Calculated properties

formula  symmetry  system  theory  result  experiment
HgZnSSe  P3m1  neutral S-on-Se antisite (next to 4 Zn), 32-atom cell  DFT-PBE  computed HOMO-LUMO energy gap ΔEHL 0.185 eV  -
2H-WSe2  No. 194  -  HSE06@PBE  computed largest gap near EF 1.428 eV; computed HOMO-LUMO energy gap ΔEHL 1.428 eV  band gap 1.3 eV (2H, time-resolved ARPES)